Simulation summary

formula & space group & system & expt. & method & remark & highest phonon wavenumber at q = 0 (without LO–TO splitting) [cm^-1] \\
\hline
HfS2 & - & sheet & - & SevenNet-0 (machine-learned potential) & without LO-TO splitting & 319 \\
monoclinic CdZnW2O8 & P2 & - & - & PBE & without LO-TO splitting & 869 \\
hexagonal ZrN & P6_3/mmc & -0.5% (11-20) biaxial strain & - & PBEsol & without LO-TO splitting & 651 \\
monoclinic Ni3Sn2Sb2 & C2/m & - & - & PET-OMat-S (machine-learned potential) & without LO-TO splitting & 229 \\
orthorhombic FeCoPdCu & Pmmm & - & - & EAM (force field) & doubtful: it relaxed to a cell whose proportions differ from the given one's by over 8%; without LO-TO splitting & 262 \\
CdTe & Fm-3m & on the lattice of MnTe & unstrained CdTe (F-43m): highest zone-centre phonon = 141 cm⁻¹ (Raman scattering) & PBEsol & without LO-TO splitting & 160 \\
wurtzite AlSb & - & -1.2% (0001) biaxial strain & unstrained AlSb (F-43m): highest zone-centre phonon = 319 cm⁻¹ (infrared reststrahlen reflectivity) & PBE & without LO-TO splitting & 315 \\
vacancy-ordered double perovskite Cs2HfI6 & - & +2% (110) biaxial strain & - & PET-OMAD-S (machine-learned potential) & without LO-TO splitting & 151 \\
trigonal GaB2N2Sb & P3m1 & - & - & PET-OMat-S (machine-learned potential) & without LO-TO splitting & 936 \\
K2PtC2 & P-3m1 & +3% uniaxial strain along [11-20] & unstrained K2PtC2 (P-3m1): highest zone-centre phonon = 1840 cm⁻¹ (powder, Raman) & PBE & without LO-TO splitting & 1779 \\
orthorhombic BaTiO3 & Amm2 & - & highest zone-centre phonon = 532 cm⁻¹ (Raman scattering) & PBE & without LO-TO splitting & 551 \\
TiN & - & - & - & MEAM (force field) & without LO-TO splitting & 458 \\